DFT results

Task: estimate the DFT (r2SCAN) result for orthorhombic BaPdSe (space group Cmcm).
Answer: cell parameter a 4.529 Å, cell parameter along the b axis 7.841 Å, cell length c 8.691 Å, D$_{calc}$ 6.946 g/cm^3, avg. NN distance r$_{NN}$ 2.875 Å and average bond length from Se to its 3 closest atoms 2.614 Å

Task: estimate the DFT (r2SCAN) result for monoclinic Fr$_{6}$H$_{2}$BrCl$_{3}$ (space group Cm) (+1.5% equibiaxial strain in (100)).
Answer: cell parameter a 25.59 Å, cell parameter along the b axis 5.016 Å, cell length c 8.693 Å, D$_{calc}$ 4.829 g/cm^3, avg. NN distance r$_{NN}$ 3.468 Å and shortest center-to-vertex distance in the Cl coordination polyhedron 3.557 Å

Task: estimate the DFT (r2SCAN) result for In3AsSb2 (space group I-4m2).
Answer: cell parameter a 4.534 Å, cell length c 19.21 Å, D$_{calc}$ 5.575 g/cm^3 and avg. NN distance r$_{NN}$ 2.756 Å

Q: What does DFT (r2SCAN) give for rhombohedral ordered Sr$_{0.5}$Ca$_{0.5}$O (space group R$\bar{3}$m)?
A: The cell parameter a is 3.526 Å, the cell length c is 17.33 Å, the D$_{calc}$ is 4.264 g/cm^3, the avg. NN distance r$_{NN}$ is 2.473 Å, the shortest center-to-vertex distance in the Ca coordination polyhedron is 2.449 Å and the d$_{max}$ from Ca to its first coordination shell is 2.449 Å.

Task: estimate the DFT (r2SCAN) result for ZrNbCN (space group P4/mmm).
Answer: cell parameter a 3.194 Å, cell length c 4.587 Å, D$_{calc}$ 7.455 g/cm^3 and avg. NN distance r$_{NN}$ 2.259 Å

Q: What does DFT (r2SCAN) give for hexagonal NaLuO$_{2}$ (space group P6$_{3}$/mmc)?
A: The cell parameter a is 3.307 Å, the cell length c is 11.18 Å, the D$_{calc}$ is 7.216 g/cm^3, the avg. NN distance r$_{NN}$ is 2.304 Å, the shortest center-to-vertex distance in the O coordination polyhedron is 2.235 Å and the d$_{max}$ from O to its first coordination shell is 2.512 Å.

In the lab, EuBi2O4I (P4/mmm) shows a = 3.932, c = 9.582 Å (diffraction).
Q: What does DFT-PBEsol give for tetragonal EuBi$_{2}$O$_{4}$I (space group P4/mmm)?
A: The cell parameter a is 3.924 Å, the cell length c is 9.533 Å, the D$_{calc}$ is 8.609 g/cm^3 and the avg. NN distance r$_{NN}$ is 2.431 Å.

Task: estimate the DFT (r2SCAN) result for orthorhombic TiCuB (space group Cmcm).
Answer: cell parameter a 3.252 Å, cell parameter along the b axis 13.24 Å, cell length c 3.007 Å, D$_{calc}$ 6.270 g/cm^3 and avg. NN distance r$_{NN}$ 2.116 Å